| Formula | Symmetry | System | expt. | Method | Remark | Result |
|---|---|---|---|---|---|---|
| ScAlN2 | Cm | - | - | DFT-PBEsol | - | mean atomic volume 11.8 Å3/atom |
| (1 1 0) CsBrF surface | I4/mmm, tetragonal | 6.1 Å thick layer | - | HSE06@PBE | - | E_vac − E_VBM 6.53 eV |
| In4Al2PAs5 | Cm, monoclinic | - | - | PW91 | - | direction-averaged hole mass m_h (harmonic mean) 0.086 mₑ |
| (0 1 0) Mn3Pd2Au surface | Cmmm, orthorhombic | 18.1 Å thick layer | - | MACE-MPA-0 (machine-learned potential) | - | surface formation energy 1.38 J/m2 |
| Ga4Al3Sb7 | Cm, monoclinic | neutral antimony vacancy (site 5 of 7), 42-site supercell, all Δμ = 0 relative to the elemental phases | - | DFT-PBEsol | doubtful | ΔE_f 2.71 eV |
| TaWS4 | P-6m2 | neutral W vacancy, 24-atom cell, from the pure elements | - | optB88-vdW | doubtful: it includes the strain energy of another functional's geometry | ΔE_f 5.87 eV |
| AlN | - | neutral aluminum vacancy in a sheet, 32-atom host supercell | - | DFT-PBEsol | - | vacuum work function 5.06 eV |
| (0 1 0) TaNb2CN2 surface | Imm2, orthorhombic | 4.4 Å thick layer | - | DFT-r2SCAN | - | electronic DOS in a window of about ±0.2 eV centered on the Fermi energy 0.241 states/eV per atom |
| PbAs2O6 | P-31m, trigonal | - | - | DFT-PBE | doubtful | formation energy per atom -1.28 eV atom⁻¹ |
| Mo3Se5Te | Cm, monoclinic | nanosheet, 2-layer | - | r²SCAN+D3(BJ) | - | cleavage energy E_cl 0.45 J/m2 |
| ScNbO4 | I-4m2, tetragonal | - | ScNbO4 (P2/c): optical gap 4.8 eV (from a fit with excitons, not a Tauc plot, at room temperature, by diffuse reflectance, on a powder) | HSEsol | - | calculated band gap 3.31 eV |
| AlSb | - | - | formation enthalpy -50.4 kJ/mol (zincblende, 298.15 K) | rVV10 | - | formation energy per atom -0.18 eV atom⁻¹ |